Simulation summary

Formula; Space group; Case; Theory; Remark; Work function [eV]; measured
(111)-oriented L12 Fe3Pt surface; #221; 8.6 Å slab; revPBE; -; 4.65; -
(010)-oriented ordered Hf0.5Ti0.5Si surface; #11; 5.6 Å slab; DFT-PBEsol; -; 4.03; -
CoNi2Si6; I4/mmm; (100) surface, 5.7 Å film; DFT-PBE; -; 4.93; -
(001)-oriented MoW2 surface; #139; 14.2 Å slab; WC; -; 4.18; -
(111)-oriented fcc cobalt surface; -; 10.2 Å slab; DFT-PBE; -; 5.04; Co (fcc, Fm-3m): work function 5 eV
(110)-oriented half-Heusler AuScSn surface; -; 11.3 Å slab; DFT-PBE; -; 4.13; -
(100)-oriented InPb4Te5 surface; #139; 4.5 Å slab; DFT-PBEsol; -; 4.08; -
(010)-oriented GeNiPdSi surface; #26; 17.8 Å slab; DFT-PBE; -; 4.24; -
GeSb2Se4; -; isolated sheet; DFT-PBEsol; doubtful; 5.63; -
PtNiGe2; Pmn21; (010) surface, 11.2 Å film; DFT-r2SCAN; -; 4.80; -
(010)-oriented SiV surface; #38; 6.0 Å slab; DFT-PBE; -; 4.04; -
(001)-oriented PtSn4 surface; #68; 12.8 Å slab; DFT-PBEsol; -; 4.31; PtSn4 (orthorhombic PtSn4, Ccce): work function 4.7 eV (film, (010) face, photoemission secondary electron cut-off)
VSnS3Se; P21/m; sheet, 2 layers; revPBE; -; 5.53; -
(100)-oriented As2CuY surface; #129; 7.7 Å slab; DFT-PBEsol; -; 4.03; -
BiSe4Ta; #8; isolated sheet, 1L nanosheet; DFT (LDA); -; 5.72; -
Pd3PtTe4; -; (10-10)-oriented film, approximately 7 Å thick, with Se on the outermost Te sites; DFT (LDA); -; 5.45; -